First-principles data

Formula, Space group, Case, Method, Remark, Result, measured
tetragonal Cd2GaZr, "I4/mmm, no. 139", -, PBEsol, -, bulk modulus B 90 GPa, -
orthorhombic Ru2Ti2C3N, "Cmmm, no. 65", -, PBEsol, -, average DOS within approximately ±0.2 eV of the Fermi level 0.658 states/eV per atom, -
In2Ga2SbN5, R3m, -, PET-OMat-S (machine-learned potential), -, formation energy 0.08 eV atom⁻¹, -
monoclinic Hg4S3Te, "Cm, no. 8", -, HSE12s, -, calculated energy band gap 0.00 eV, -
monoclinic Cu3AgO2, "P2, no. 3", -, PBEsol+D3, doubtful: the gap is so narrow that the bands may be inverted, hole effective mass (harmonic mean over directions) 0.394 mₑ, -
cubic K2CsP, "Fm-3m, no. 225", -, LDA, -, formation energy -0.26 eV atom⁻¹, -
SrMg2Si2, I4/mmm, on the lattice of BaMg2Si2, MS2, -, average DOS within approximately ±0.2 eV of the Fermi level 0.186 states/eV per atom, -
Zr2Si, I4/mcm, -0.8% biaxial strain in the (001) plane, SCAN, -, average DOS within approximately ±0.2 eV of the Fermi level 0.473 states/eV per atom, -
rhombohedral Al3GaInAs5, "R3m, no. 160", -, HSE06, -, calculated energy band gap 1.32 eV, -
monoclinic Sr7BaSi16, "Pm, no. 6", -, vdW-DF3-opt1, doubtful: it includes the strain energy of another functional's geometry, formation energy -0.37 eV atom⁻¹, -
orthorhombic W2HfTiN4, "Pmm2, no. 25", -, PBEsol, -, net magnetization 0.03 μ_B/atom, -
MgAg2Al2, C2/m, +1.2% biaxial strain in the (001) plane, r²SCAN+SOC, -, volume per atom 17.5 Å³ per atom, -
rhombohedral Ta2AgLiSe6, "R3, no. 146", -, LDA, -, volume per atom 21.3 Å³ per atom, -
tetragonal AlScCu2Se4, "I-42m, no. 121", +1.5% biaxial strain in the (001) plane, BLYP, -, volume per atom 25.1 Å³ per atom, -
rhombohedral Sc3Se2SF3, "R32, no. 155", -, PBEsol, -, volume per atom 14.9 Å³ per atom, -
orthorhombic Nb2HfCaB8, "Immm, no. 71", -, PBEsol, -, average DOS within approximately ±0.4 eV of the Fermi level 0.153 states/eV per atom; shear modulus (VRH average) 232.9 GPa; E_Hill 528.8 GPa; polycrystalline Poisson's ratio ν (Hill average) 0.135; longitudinal sound speed in the polycrystalline material 8.883 km s⁻¹; isotropic aggregate V_S 5.770 km s⁻¹, -
monoclinic AlB2N3, "Cm, no. 8", at 5 GPa, rev-vdW-DF2, -, calculated minimum direct band gap 3.268 eV, -
monoclinic PtRhRu2, "P2/m, no. 10", -, r2SCAN, "doubtful: the average over energy may be far from the value at the Fermi level itself, and can even change the other way", average DOS within approximately ±0.2 eV of the Fermi level 1.185 states/eV per atom, -
orthorhombic MgRb2ICl3, "Immm, no. 71", -, AK13, -, ε_∞ (isotropic average) 2.295; isotropically averaged refractive index n(λ → ∞) 1.515, -
ramsdellite-type titanium(IV) oxide, -, -, PET-OMAD-S (machine-learned potential), -, volume per atom 11.3 Å³ per atom, volume 11.43 Å³/atom (diffraction)
tetragonal RbAlO2 (rubidium aluminate), "I-42d, no. 122", -, WC, -, calculated energy band gap 3.85 eV, -
Ti3Ru2Au, P4/mmm, -, PBEsol, -, elastic constant C33 225.6 GPa; elastic constant C44 79.93 GPa; directionally averaged bare plasma frequency 4.231 eV; ω_p (basal plane) 4.608 eV; unscreened plasma frequency along c 3.352 eV; ρ × λ (directional average) 10.61 10⁻¹⁶ Ω m², -
monoclinic Lu4S4TeSe, "C2/m, no. 12", -, r2SCAN, -, density 6.384 g cm⁻³; avg. NN distance r_NN 2.697 Å; unit-cell edge length a 6.616 Å; lattice constant b 12.75 Å; unit-cell edge length c 6.616 Å; angle between the a and c axes of the conventional cell 105.4 °, -
rhombohedral Al5PSb4, "R3m, no. 160", at 4.5 GPa, vdW-DF2, -, volume per atom 27.6 Å³ per atom, -